Calculated properties

Within PBE+D3, tetragonal copper zinc germanium selenide (#82) (remark: doubtful: the gap is so narrow that the bands may be crossed or inverted) is found to have a computed energy band gap of 0.12 eV. Measurements on it find a band gap of 1.38 eV (powder, diffuse reflectance).

bixbyite In2O3 (Ia-3) was studied in r²SCAN+D4, where its computed energy band gap equals 1.64 eV. Experiment gives In2O3 (Ia-3) a band gap of 2.7 eV (300 K, indirect).

Within HSE, raspite (lead tungstate) (ε_[100] = +1%, uniaxial) is found to have a computed energy band gap of 3.67 eV. Measurements on unstrained PbWO4 (P21/c) find an optical gap of 3.75 eV (6 K, exciton band from reflectance with Kramers-Kronig analysis).

rhombohedral perovskite potassium niobate (ε_[11-20] = -0.8%, uniaxial) was studied in DFT-LDA, where its computed energy band gap equals 2.19 eV.

trigonal silicon ditelluride (#164) was studied in HSE, where its computed energy band gap equals 0.00 eV.

Within HSE06@PBE, monoclinic silver carbonate is found to have a computed energy band gap of 1.78 eV. Experiment gives Ag2CO3 (P21/m) a band gap of 2.36 eV (monoclinic, powder, UV-vis diffuse reflectance).

Within DFT-LDA, monoclinic ZrO2 (P21/c) is found to have a computed energy band gap of 3.54 eV. In experiments on it, the band gap is 5.5 eV.

Within DFT-LDA, rhombohedral SnGe3 (#160) (ε_[11-20] = -1%, uniaxial) is found to have a computed energy band gap of 0.00 eV.

Within GGA-PBE, CoPdTe4 (P2/m) (-0.8% biaxial strain in the (001) plane) is found to have a computed energy band gap of 0.00 eV.

Within PW91, a 2D form of In2Ga2SSe3 (+1.2% equibiaxial in-plane strain) is found to have a computed energy band gap of 1.41 eV.

wurtzite aluminum arsenide was studied in GW (G0W0@PBE), where its computed energy band gap equals 2.37 eV. In the lab, AlAs (F-43m) shows a band gap of 2.16 eV.

Within GGA-PBEsol, tetragonal PtMnSb (#119) (remark: not the ground state) is found to have a computed energy band gap of 0.00 eV.

Within PBEsol+SOC, tetragonal PtAu (#123) (+0.5% (110) biaxial strain) is found to have a computed energy band gap of 0.00 eV. As measured, unstrained Au0.5Pt0.5 (alloy) has a band gap of 0 eV (metallic, no gap).

Within GW (G0W0@PBE), wurtzite tin carbide is found to have a computed energy band gap of 1.23 eV.

rhombohedral AlGaN2 (#166) (using the ScGaN2 cell parameters) was studied in B3LYP, where its computed energy band gap equals 2.62 eV.

Within GLLB-SC, MgZnO2 (R-3m) (+2% biaxial strain in the (0001) plane, other dimensions held) is found to have a computed energy band gap of 4.35 eV. Measurements on Mg0.5Zn0.5O (alloy) find a band gap of 4.5 eV (film).

Pb3Sn2TiO9 (Pm) (+1.6% biaxial strain in the (001) plane, other dimensions held) was studied in AM05, where its computed energy band gap equals 1.29 eV.

cubic perovskite cesium calcium fluoride was studied in HSE06@PBE, where its computed energy band gap equals 9.41 eV.

wurtzite CdS (P63mc) was studied in PBE0, where its computed energy band gap equals 2.80 eV. Experimentally, it has a band gap of 2.42 eV (wurtzite, at Γ).

Within GGA-PBE, Ni2AgSn (Fm-3m) (+2.4% biaxial strain in the (111) plane) is found to have a computed energy band gap of 0.00 eV.

monoclinic ZnSn2GeO4 (#8) (under biaxial strain of +2.4% in the (100) plane, other dimensions fixed) was studied in HSE06@PBE, where its computed energy band gap equals 2.07 eV.

orthorhombic WMoS6 (#38) was studied in GGA-PBE, where its computed energy band gap equals 0.00 eV.

trigonal Hf3Nb3Al6C10 (#156) (under 10 GPa) was studied in GGA-PBE, where its computed energy band gap equals 0.00 eV.

Within HSE, orthorhombic InB3N3As (#25) is found to have a computed energy band gap of 0.00 eV.